Computed values

compound	symmetry	system	functional	volume per atom [Å^3/atom]	expt.
Co$_6$NbGe$_3$Si$_3$	P6mm	-	MACE-MPA-0 (machine-learned potential)	12.4	-
Al$_2$In$_3$As$_2$Sb$_3$	R3m	-1% isotropic strain within the (0001) plane	DFT-PBE	30.6	-
sinoite (disilicon dinitride oxide)	-	under uniaxial strain of +1% in the [100] direction	DFT-PBE	12.2	unstrained Si2N2O (Cmc21): volume 11.76 Å³/atom (diffraction)
tungsten mononitride	P6$_3$mc	+3% isotropic strain within the (0001) plane	PET-OMAD-S (machine-learned potential)	11.9	unstrained WN (P-6m2): volume 10.23 Å³/atom (diffraction)
calcium carbonate	Ama2	-1% isotropic strain within the (001) plane	DFT-PBE	12.7	unstrained CaCO3 (Ama2): volume 12.51 Å³/atom (293 K, diffraction)
In5P4As	Imm2	-	GFN1-xTB (tight binding)	26.9	-
AlN	Fm-3m	-	AM05	8.3	AlN (P63mc): volume 10.43 Å³/atom (diffraction)
Pd$_2$Co$_5$	C2/m	+1.5% isotropic strain within the (100) plane	EAM (force field)	12.5	-
Mg3Zn5S4Se4	Pm	-1.5% uniaxial strain along [010]	DFT-PBEsol	21.9	-
In4As3Sb	Cm	-	DFT-PBEsol	29.8	-
TaNbMo	P3m1	-	r2SCAN+rVV10	17.1	-
Nb$_2$TaN$_3$	P-3m1	5 GPa	DFT (r2SCAN)	10.6	-
MoZr$_3$C$_4$	C2/m	under uniaxial strain of +1.5% in the [001] direction	DFT-PBE	12.4	-
CuPt$_3$	Pmmm	under uniaxial strain of +2.4% in the [001] direction	MACE-MPA-0 (machine-learned potential)	14.9	-
AlHf$_5$SiC$_3$	R3m	-	DFT (r2SCAN)	15.3	-
orthorhombic SiSe2	Ibam	-	r2SCAN+D3(BJ)	28.0	volume 28.25 Å³/atom (diffraction)
Rb$_4$SeS$_4$	P-43m	-	MACE-MPA-0 (machine-learned potential)	35.8	-
CrVB$_7$C	Pm	+1.5% isotropic strain within the (001) plane	WC	7.5	-
wurtzite zinc monosulfide	P6$_3$mc	-	PET-OMAD-S (machine-learned potential)	19.2	volume 19.81 Å³/atom (diffraction)
HgBe2SeTe2	I-4m2	-	WC	23.6	-
ordered Sn$_{0.75}$Ge$_{0.25}$Te	R3m	+2.4% isotropic strain within the (10-10) plane	DFT-PBEsol	30.8	-
fcc platinum	-	-1.2% isotropic strain within the (111) plane	DFT (LDA)	14.7	unstrained Pt (Fm-3m): volume 15.08 Å³/atom (diffraction)
B2 YZn	Pm-3m	-	DFT (r2SCAN)	22.6	volume 22.56 Å³/atom (diffraction)
SnSi$_4$CGe$_4$	R3m	1 GPa	PET-MAD-S 1.6 (machine-learned potential)	20.1	-
ordered In$_{0.25}$Ga$_{0.75}$Sb	P-43m	-1.5% isotropic strain within the (111) plane	MACE-MPA-0 (machine-learned potential)	30.7	-
gallium mononitride	P6$_3$/mmc	-	DFT-PBEsol	9.8	GaN (P63mc): volume 11.52 Å³/atom (diffraction)
SrScFe2O5	Pmma	-	PBE+U	12.8	-
In$_2$Sc$_2$YN$_5$	Immm	+0.8% isotropic strain within the (001) plane	DFT-PBE	13.0	-
rhombohedral elemental antimony	R-3m	-	DFT-PBEsol	29.6	volume 29.96 Å³/atom (4 K, diffraction)
AlGa$_2$P$_2$As	I-4m2	-	MACE-MPA-0 (machine-learned potential)	21.7	-
W2Ru2GeSi7	Pm	-	DFT-PBEsol	13.4	-
Zr$_5$HfN$_6$	P-6m2	+3.6% isotropic strain within the (10-10) plane	PET-MAD-S 1.6 (machine-learned potential)	12.6	-